Simulation summary

CH₇Ga₃O [#2] by DD-r2SCANH => theoretical VBM–CBM gap 4.9 eV
ilmenite-type MgGeO₃, -1.5% uniaxial strain along [1-100] by rigid-ion Morse (force field) => V/N 10 Å3/atom [experiment: unstrained MgGeO3 (R-3): volume = 9.67 Å³/atom (diffraction)]
TaAg₃ [#139], on the lattice of TaPd3 by DFT-PBEsol => bulk modulus K 272 GPa
Si₃NbO₈ [#65] by DFT (LDA) => E_form -2.3 eV per atom
BaBiSe2F [P4/nmm], +1% uniaxial strain along [110] by SevenNet-0 (machine-learned potential) => V/N 28 Å3/atom
NaHSe [P21/m] by DFT-PBEsol => V/N 19 Å3/atom
CePtSi [I41md], at 1.5 GPa by OFR2 => V/N 20 Å3/atom
HfScCu2Si2 [P21/m], -1.2% biaxial strain in the (100) plane by DFT (r2SCAN) => DOS near EF (about ±0.4 eV) 0.411 states/eV per atom, E_strained − E_unstrained 4.413 meV per atom, mean in-plane stress (negative in compression) -3.803 GPa
BaCaCdSb₂ [#36], +1% uniaxial strain along [100] by hybrid DFT (HSE06) => longest Ca–neighbour distance in the first coordination sphere 3.462 Å, avg. transverse strain εT -0.315 %
ordered Ga₀.₅In₀.₅P [#156] by hybrid DFT (HSE06) => theoretical VBM–CBM gap 1.5 eV [experiment: Ga0.5In0.5P (alloy, F-43m): band gap = 1.9 eV (295 K)]
W₃FeCo₄ [#139], on the lattice of Cr3FeCo4 by DFT-PBEsol => theoretical VBM–CBM gap 0.0 eV
Y₄CoPtPd [#10] by DFT (r2SCAN) => bulk modulus K 85 GPa
C₃₄H₄₄ [#2] by vdW-DF2 (remark: doubtful) => hole conductivity effective mass (directional harmonic mean) 7.381 m_e
Te [#152], +3.6% shear strain between [11-20] and [1-100] by DFT (r2SCAN) => E_strained − E_unstrained 1.121 meV per atom, shear component of the stress tensor 0.271 GPa
CrMn3Ni2 [Amm2] by DFT-PBEsol => DOS near EF (about ±0.2 eV) 1.326 states/eV per atom
Li₂Al₂SiS₆ [#9], on the lattice of Li2Ga2SiS6 by r2SCANh => theoretical VBM–CBM gap 4.1 eV
ordered CdS₀.₅Se₀.₅ [#123] by AM05 => DOS near EF (about ±0.2 eV) 0.192 states/eV per atom, ⟨vF⟩ 3.246 10⁵ m/s
ordered Ga₀.₄Al₀.₆P [#8], +0.75% uniaxial strain along [100] by N12 => median optical excitation energy 4.758 eV
Cu₃PSSe₃ [#8] by DFT-PBEsol => V/N 19 Å3/atom
LaTlInBiSe₄ [#10] by TM => theoretical min. direct gap 1.093 eV
Co₃Ni₂AgIn₂ [#160] by DFT (r2SCAN) => theoretical VBM–CBM gap 0.0 eV
ZnAl₂ZrN₄ [#6] by MACE-MPA-0+D3(BJ) (machine-learned potential) => modulus of rigidity (Hill average) 70.55 GPa, Young's modulus (Voigt–Reuss–Hill average) 185.9 GPa, Poisson's ratio (Hill) 0.318, vL (polycrystal) 7.566 km/s, shear sound speed (polycrystalline) 3.912 km/s, θD from the mean sound velocity 569.5 K
Cu₃SbS₄ [#215] by DFT (r2SCAN) => unit cell dimension a 5.560 Å, ρ 4.257 g/cm^3, avg. NN distance rNN 2.400 Å, longest S–neighbour distance in the first coordination sphere 2.404 Å [experiment: Cu3SbS4 (famatinite, I-42m): density = 4.687 g/cm³ (298 K, mineral, pycnometric)]
V₂MoO₈ [#35] by PBEsol+U => V/N 13 Å3/atom [experiment: volume = 13.18 Å³/atom (diffraction)]
D019 Fe₃Ga [#194], -2% biaxial strain in the (0001) plane by DFT-PBEsol => V/N 11 Å3/atom [experiment: unstrained Fe3Ga (Pm-3m): volume = 12.67 Å³/atom (diffraction)]
LaAgIn₅ [#123], -0.75% biaxial strain in the (001) plane by hybrid DFT (HSE06) => theoretical VBM–CBM gap 0.0 eV
Rb2KAg3Sb2 [R-3m], -1% biaxial strain in the (10-10) plane by DFT (r2SCAN) (remark: doubtful) => hole conductivity effective mass (directional harmonic mean) 0.662 m_e
TiMo₂Al₂ [#127] by HSE12 => theoretical VBM–CBM gap 0.0 eV
NaTlZn₂P₂ [#164] by MS-B86bl => hole conductivity effective mass (directional harmonic mean) 0.209 m_e
SeO2 [P1] by r2SCAN+D3(BJ) => bulk modulus K 23 GPa
Li₂TaO₃ [#15] by hybrid DFT (HSE06) => theoretical VBM–CBM gap 0.0 eV
Ti₂Mn₂VNiAl₂ [#115] by PET-OMat-S (machine-learned potential) (remark: doubtful: it relaxed to a cell whose proportions differ from the given one's by over 8%) => bulk modulus K 120 GPa